Crystal, Symmetry, System, Functional, Result, expt.
MnIr3, P63/mmc, -, DFT-r2SCAN, formation enthalpy -0.2 eV/atom, -
MnB2O4, I-42d, -, constrained RPA (on PBEsol's bands without spin), "on-site Coulomb repulsion U in the frontier d bands from constrained RPA 4.6 eV; JH (cRPA, frontier d bands) 0.54 eV; frontier d-band interaction-to-bandwidth ratio U/W (cRPA) 2.84; ratio (cost of electron transfer between two ions)/(orbital broadening by hopping) 8.42", -
Au6SeS2, P4_2/nnm, -, r2SCAN+D4, ρ_calc 9.62 g/cm3, -
K2Tl4(CO3)3, Cm, -, DFT-r2SCAN, ρ_calc 5.21 g/cm3; energy relative to competing phases 26 meV/atom; atomization energy per atom 4.68 eV/atom, -
BiCdO2I, Cmcm, -, r2SCAN+rVV10, formation enthalpy -1.2 eV/atom, -
LiYSe2, P63mc, -, DFT-PBE, formation enthalpy -1.7 eV/atom, -
SrCu2GeS4, Ama2, -, DFT-PBE, net magnetic moment μ 0.0 μB/atom, -
KY5Ag4O10, P-3m1, -, G0W0 from r2SCAN, minimum direct band gap Eg (G0W0 on r2SCAN) 4.90 eV; r2SCAN-based G0W0 direct–fundamental gap difference 0.44 eV, -
O2H5Cl, C2/m, nonmagnetic calculation, optB86b-vdW, calculated band gap 4.7 eV, -
LiCu2TaSe4, I-42m, -, vdW-DF-cx, atomic volume 22 Å³/atom, -
Fe2PtSn, I4/mmm, -, DFT-r2SCAN, calculated band gap 0.0 eV, -
CaC2O5, Fdd2, -, DFT-r2SCAN, calculated band gap 5.8 eV, -
TlInS2, I-4m2, -, DFT-r2SCAN, energy relative to competing phases 32 meV/atom, -
NaV2F6, Pmn2_1, -, r2SCAN+U, calculated band gap 0.2 eV, -
CH2P2Cl4, C2, -, r2SCAN+D4, ρ_calc 1.72 g/cm3, -
RbGdS2, R-3m, -, DFT-r2SCAN, atomic volume 28 Å³/atom, "volume = 27.71 Å³/atom (293 K, diffraction)"
W3CP, Cmcm, -, DFT-r2SCAN, formation enthalpy 0.0 eV/atom, -
CoMnO3(OH), P2_1/m, -, DFT-r2SCAN, net magnetic moment μ 0.0 μB/atom, -
Y2Tc3NiP4, P-4m2, -, r2SCAN+rVV10, atomic volume 16 Å³/atom, -
Fe3Co2, R-3m, transition: Curie, "PBE linear response, Monte Carlo", TC (linear response) 1818 K, -
KMnO2, Pmc2_1, -, r2SCAN+U, maximum local magnetic moment 3.30 Bohr magnetons; net magnetization 0.00 T; FM stabilisation energy against the most favourable competing order -47 meV per magnetic atom, -
Ca(NH2)2, I4_1/amd, -, r2SCAN+rVV10, atomic volume 10 Å³/atom, -
Ba3LaTa3O12, R3m, -, DFT-r2SCAN, calculated band gap 3.8 eV, -
Na2MgF4, Pbam, -, DFT-HSE06, calculated band gap 8.8 eV, -
CaNpIr3In, P-3m1, -, DFT-r2SCAN, net magnetic moment μ 0.6 μB/atom, -
Nb2Bi, I4/mmm, -, DFT-r2SCAN, net magnetic moment μ 0.0 μB/atom, -
TaPO2N2, I4_1md, -, "a learned potential, quasi-harmonic to first order, on a structure that the potential relaxed and DFT didn't", axial thermal expansivity (1/c)(dc/dT) at 300 K from an ML potential 3.0 10⁻⁶/K, -
LiYC4, I4_1/amd, -, "the learned potential PET-MAD, at its own relaxed structure and not DFT's", MLIP-relaxed volume 12.67 Å³/atom; formation energy ΔEf predicted by a machine-learned interatomic potential (MLIP) for its own relaxed structure 0.236 eV/atom; energy relative to competing phases after MLIP-only relaxation 480 meV/atom, -
Zn3BeSe4, P-43m, -, DFT-HSE06, calculated Eg^dir 2.93 eV; ρ_calc 5.03 g/cm3; energy relative to competing phases 21 meV/atom, -
Cs5GdO4, R3, -, DFT-PBE, net magnetic moment μ 0.7 μB/atom, -
MnO(OH), P1, -, r2SCAN+U, atomic volume 9 Å³/atom, MnO(OH) (Pnma): volume = 8.72 Å³/atom (diffraction)
CaIn2S4, P-3m1, -, r2SCAN+rVV10, ρ_calc 3.70 g/cm3; energy relative to competing phases 50 meV/atom; atomization energy per atom 4.04 eV/atom, "CaIn2S4 (spinel, Fd-3m): density = 4.198 g/cm³ (X-ray density)"